When Na$_4$Ti$_3$OsO$_{12}$ (space group P2$_1$/c) is calculated with r²SCAN (remark: without LO-TO splitting), the highest Γ-point phonon frequency is 886 cm^-1.
We ran HSE06 on BaAu$_2$O$_4$ (space group Cmmm) and found that its calculated minimum vertical gap between the valence and conduction bands is 3.38 eV.
We ran PBEsol on MnRhAl$_2$ (space group P4/mmm) and found that its average phonon-limited current spin polarization is 79 %, its maximum current spin polarization in any direction (electron–phonon scattering only) is 79 %, its magnitude of the mean phonon-limited current spin polarization is 79 % and its ρ$_{ph}$(300 K) along the most conductive axis is 9.32 μΩ·cm.
In experiments on HfNBr (Pmmn), the volume is 21.12 Å³/atom (diffraction). We ran r²SCAN+rVV10 on β-hafnium nitride bromide (space group R$\bar{3}$m) and found that its V/N is 18.3 Å³ per atom.
When Na$_2$AgAs (space group Cmcm) is calculated with r²SCAN+rVV10 (remark: without LO-TO splitting), the highest Γ-point phonon frequency is 247 cm^-1.
When Li$_4$Cd$_3$ZnP$_4$ (space group P$\bar{4}$m2) is calculated with r²SCAN, the mass density is 4.27 g/cc, the signed distance to the hull of all other phases (positive above) is 10 meV per atom and the cohesive energy (E$_{coh}$) is 2.63 eV/atom.
We ran HSE06 on HoCuS$_2$ (space group Pnma) (remark: 4f levels left out) and found that its calculated minimum vertical gap between the valence and conduction bands is 2.70 eV.
When TaBe2B2 (space group I4/mmm) (compare: mixture) is calculated with LDA against the same mixture, the formation energy with respect to competing phases (LDA) is 30 meV per atom.
We ran HSE06 on YAgS$_2$ (space group I4$_1$md) and found that its enthalpy of formation is -1.51 eV/atom.
When D022 Pd$_3$In is calculated with r²SCAN, from the optical spectrum, the Drude plasma frequency is 5.92 eV.
We ran PBEsol, at 300 K with vibrations on Pd$_3$HgTlSe$_2$ (space group R$\bar{3}$m) and found that its mean atomic volume at T = 300 K from the PBEsol functional with lattice vibrations is 20.05 Å³ per atom.
When H$_2$B$_2$P$_2$O$_7$ (space group C2/c) is calculated with HSE06, the calculated minimum vertical gap between the valence and conduction bands is 8.39 eV.
We ran r²SCAN on IrAsTe (space group P213) and found that its ion-clamped dielectric constant is 17.07, its minimum optical vibrational frequency is 105 cm^-1, its ω$_{max}$(Γ) with LO–TO splitting is 256 cm^-1, its highest principal index of refraction is 4.13 and its average Ir BEC is -4.49 e.
We ran PBEsol on Na$_3$MgPd$_2$Hg$_4$ (space group P4/mbm) and found that its enthalpy of formation is -0.29 eV/atom.
When ZrGeSb (space group P4/nmm) is calculated with r²SCAN, the mass density is 7.46 g/cc, the cohesive energy (E$_{coh}$) is 4.69 eV/atom and the electronic density of states at the Fermi level N(E$_F$) is 0.32 per eV per atom.
We ran rev-vdW-DF2 on NbMoSe$_4$ (space group Pm) and found that its calculated band gap is 0.00 eV.